Calculated properties

Compound & Space group & System & Functional & Result & lab value \\
\hline
M'-type YTaO$_{4}$ & - & - & HSE06, of the electrons alone, at long wavelengths & birefringence 0.083; index of refraction (n) 2.017 & - \\
CdCl2 & P-3m1 & - & G₀W₀@r2SCAN & calculated E$_{g}$ (G0W0) 5.98 eV & CdCl2 (R-3m): band gap = 6.4 eV (single crystal, near-normal-incidence reflectance) \\
Zr2Al3Si & P63/mmc & - & r²SCAN & volume per atom 17 Å³ per atom & - \\
Cu12 Ga3 Rh1 & Pmm2, orthorhombic & - & r²SCAN & E$_{f}$ -0.1 eV/atom & - \\
Li1 Mg1 Ni1 O3 & Cm, monoclinic & - & r2SCAN+U & volume per atom 9 Å³ per atom & - \\
Al2CS & P-4m2 & - & derived from r2SCAN, and from the RPA on the lowest face (on RPBE's orbitals, with r2SCAN's relaxation) & K$_{Ic}$ (Griffith, RPA) 0.73 MPa √m & - \\
N2 Sc2 Zr1 & R$\bar{3}$m, rhombohedral & (01$\bar{1}$5)-oriented surface & r2SCAN+rVV10 & surface energy γ 1.7 J m-2 & - \\
MgPd4 & P213 & (211) surface & r²SCAN & surface energy γ 1.5 J m-2 & - \\